## SnGeS2Se2 (Pm), two-dimensional (2D) nanosheet, 3 layers
PBE0@PBE results
remark: doubtful
ionization energy: 6.34 eV

## Cd3MgSe4 (R-3m), neutral V(Cd) (site 1 of 2), 32-atom cell, from the pure elements
SevenNet-l3i5 (machine-learned potential) results
E_f: 1.91 eV

## GaAl3O6 (R3), neutral V(O) (site 1 of 2), 40-atom cell
PBEsol results
average outward movement of the atoms coordinating the defect site: -0.070 Å
largest displacement of a host atom: 0.514 Å

## ZrNb3 (Cmmm), (010)-oriented surface, 9.6 Å film
RPBE results
remark: doubtful: it includes the strain energy of another functional's geometry
surface energy per unit area: 1.74 J/m^2

## FeVS2Te2 (Cm)
PBE+D3(BJ) results
DOS within ~0.2 eV of E_F: 0.507 states/eV per atom
spin polarisation in the vicinity of the Fermi level: -3.38 %
highest spin moment of any atom: 1.131 Bohr magnetons

## IrO2 (P42/mnm), Bi substituting for Ir, 1 in 8
PET-MAD-S 1.6 (machine-learned potential) results
ΔE_sub: 0.77 eV

## InGa2AlO6 (Cm), neutral O vacancy (next to 1 Ga), 30-atom cell
PBE results
largest displacement of a host atom: 0.272 Å

## SiO2 (I-4), (110)-oriented surface, 6.3 Å film
BKS (force field) results
remark: doubtful
surface energy per unit area: 2.48 J/m^2
measured: SiO2 (amorphous, fused silica): mean surface energy 0.3 J/m² (approximate, solid-vapour)

## Ge4SSeTe2 (Pm), two-dimensional (2D) nanosheet, 2 layers
r²SCAN results
remark: doubtful
E_vac − E_CBM: 4.06 eV

## MoOS (F-43m), (110)-oriented surface, 9.8 Å film
RPBE results
remark: doubtful: the cells may differ in a second way, such as a distortion that only some of them made, so their differences needn't come from the stated change
net magnetic moment μ: 0.39 μB per atom

## MgZn3O4 (P3m1)
HSEsol results
calculated maximum gap around the Fermi energy: 2.766 eV
calculated highest occupied to lowest unoccupied eigenvalue gap: 2.766 eV
measured: MgZn3O4 (alloy, P63mc): band gap 3.83 eV (film, optical absorption)

## 2H-WS2 (P63/mmc), As(S), 1 in 16
r²SCAN+rVV10 results
calculated maximum gap around the Fermi energy: 0.811 eV
calculated highest occupied to lowest unoccupied eigenvalue gap: 0.000 eV
measured: undoped WS2 (P63/mmc): band gap 1.4 eV (bulk, indirect)